Calculated properties

Crystal & Space group & Case & Functional & Remark & Result \\
\hline
Hf$_{3}$GeO$_{8}$ & I$\bar{4}$2m & - & TASK & - & theoretical excess of the least direct gap over the band gap in TASK 0.12 eV \\
Ag$_{2}$HgGeTe$_{4}$ & I$\bar{4}$ & - & r2SCAN+rVV10 & - & net moment 0.00 μB per atom \\
gallium hafnium zirconium nitride GaHf$_{27}$Zr$_{26}$N$_{54}$ & P$\bar{1}$ & - & DFT-r2SCAN & - & energy of formation -1.88 eV per atom \\
YCoOs intermetallic & Imma & - & DFT-r2SCAN & - & bulk modulus 155 GPa \\
barium lanthanum oxide BaLa$_{2}$O$_{4}$ & Pnma & - & DFT-r2SCAN & - & binding energy of a hydrogen-like donor 28.9 meV; orbital radius of a hydrogen-like donor 8.8 Å; static permittivity that screens a point charge 27.9 \\
strontium titanium oxide Sr$_{4}$Ti$_{3}$O$_{10}$ & I4/mmm & P interstitial & DFT-r2SCAN & with one O atom pushed out of its site & binding energy of one added P atom -3.74 eV; volume that one added P atom takes up 23.7 Å³ \\
Rh7Sb & Fm-3m & - & DFT-r2SCAN & - & root-mean-square Fermi velocity 4.01 10⁵ m/s; plasma frequency along a 5.61 eV; plasma frequency along b 5.61 eV; plasma frequency along c 5.61 eV \\
Li$_{4}$Ni$_{3}$Fe$_{3}$W$_{2}$O$_{16}$ & Cm & - & r2SCAN+U & - & energy of formation -1.85 eV per atom \\
Ga$_{2}$AlAsSe$_{3}$ & P1 & - & DD-RSH-CAM with spin-orbit coupling & - & theoretical band gap 2.23 eV \\
magnesium cadmium sulfide MgCd$_{4}$S$_{5}$ & P3m1 & - & DFT-r2SCAN & - & energy of formation -0.97 eV per atom \\
Rb2NiO2 & I4/mmm & - & DFT-HSE06 & - & theoretical band gap 4.09 eV \\
In2Te & P-3m1 & pH: 7 & a Pourbaix diagram (r2SCAN+rVV10, with tabulated energies of ions and oxides) & - & driving force to decompose in water at pH 7 and 0 V 0.28 eV per atom; share of its atoms other than O and H that dissolve or leave as gas at pH 7 and 0 V 0.00 %; volume of the solids with oxygen that it turns into at pH 7 and 0 V, over its own 0.9 \\
Zr4Zn2S & C2/m & (20-1) surface & DFT-r2SCAN & - & surface energy 1.63 J/m² \\
Y$_{8}$MnNi$_{8}$Bi$_{7}$ intermetallic & F$\bar{4}$3m & - & DFT-r2SCAN & - & volume 22.3 Å³ per atom \\
Ag$_{5}$Al$_{4}$ intermetallic & Cmcm & - & DFT-r2SCAN & - & mean energy of a set of vacancies 0.28 eV \\
Ti$_{2}$MnFe$_{3}$ intermetallic & P6$_{3}$/mmc & (20$\bar{2}$3) face & DFT-r2SCAN & - & surface energy 2.55 J/m² \\
LaCo$_{3}$Ga$_{2}$ intermetallic & P6/mmm & (10$\bar{1}$0) face & DFT-r2SCAN & - & surface energy 1.47 J/m² \\
ScInTe3 & R3m & - & r2SCAN+rVV10 & - & energy of formation -0.70 eV per atom \\
platinum scandium molybdenum oxide PtSc$_{7}$Mo$_{12}$O$_{48}$ & P1 & - & DFT-r2SCAN & - & volume 18.0 Å³ per atom \\
indium sulfide InS & I4/mmm & Ga interstitial & a hydrogen-like model (on r2SCAN's band mass) & a hydrogen-like estimate & defect's donor level by DD-RSH-CAM, below the conduction-band bottom 0.00 eV; defect's deepest level by DD-RSH-CAM, from the nearer band edge 0.01 eV \\
gallium aluminum oxide GaAlO$_{2}$ & R$\bar{3}$m & - & DFT-r2SCAN & - & shear modulus 133 GPa; Young's modulus 320 GPa \\
cadmium zinc sulfide CdZnS$_{2}$ & P$\bar{4}$m2 & Li substitutional on Zn & r2SCAN, against HSE06's band edges & - & defect's donor level, below the conduction-band bottom 2.28 eV; defect's deepest level, from the nearer band edge 0.26 eV; defect's acceptor level, above the valence-band top 0.26 eV \\
BaPo & Fm$\bar{3}$m & - & DFT-r2SCAN & - & bulk modulus 28 GPa \\
magnesium rhodium boride Mg$_{5}$Rh$_{14}$B$_{10}$ & Fmmm & - & DFT-r2SCAN & - & energy of formation -0.50 eV per atom \\